- Ta2O5 (space group Pmmn), +2.25% biaxial strain in the (001) plane: HSE06 computed E_g (direct) 4.215 eV; vs experiment: unstrained Ta2O5 (Amm2): band gap = 4.0 eV (powder, diffuse reflectance)
- aluminum gallium nitride AlGaN2 (space group P3m1), at 3 GPa: GW (G0W0 from PBEsol) computed E_g (direct) 4.182 eV
- GaAl2PAs2 (space group P3m1), +2.25% biaxial strain in the (0001) plane: WC computed E_g (direct) 0.630 eV
- BiSb5Te9, sheet, +2% uniaxial strain in its plane, at right angles to a shortest lattice vector, other dimensions held: HSE06@PBE computed E_g (direct) 1.236 eV
- wurtzite MgTe (space group P63mc), at 4 GPa: HSE06@PBE computed E_g (direct) 3.752 eV; vs experiment: MgTe (β, wurtzite, P63mc) at ambient pressure: band gap = 3.49 eV (direct)
- W4S3Se5 (space group P3m1), +1.5% biaxial strain in the (0001) plane: GFN1-xTB (tight binding) computed E_g (direct) 1.329 eV
- ZrSiC2 (space group P3m1): r2SCAN computed E_g (direct) 0.632 eV
- W2Te3S, sheet: HSE06 computed E_g (direct) 1.776 eV
- Ga2SeS, sheet: HSE03 computed E_g (direct) 3.194 eV
- GaScBN3 (space group P3m1), on the lattice of GaAlBN3: PBEsol0 computed E_g (direct) 4.921 eV
- In2AlAs3 (space group Cc), +2% biaxial strain in the (010) plane: PBEsol (remark: doubtful: the gap is so narrow that the bands may be crossed or inverted) computed E_g (direct) 0.059 eV
- TiSiC2 (space group P63mc): GW (G0W0 from PBE) computed E_g (direct) 1.724 eV
- yttrium scandium indium nitride YSc2InN4 (space group Pmm2), -1% biaxial strain in the (001) plane: HSE06 computed E_g (direct) 1.758 eV
- calcium zirconium titanium oxide Ca2ZrTiO6 (space group P4/mmm): mBJ computed E_g (direct) 3.024 eV
- SnGeSe2 (space group Pmc21), +0.75% biaxial strain in the (001) plane: HSE06@PBE computed E_g (direct) 1.198 eV
- zinc-blende GaAs (space group F-43m), on the lattice of AlAs: GW (G0W0 from LDA) computed E_g (direct) 0.906 eV; vs experiment: unstrained GaAs (cubic, F-43m): band gap = 1.42 eV (direct)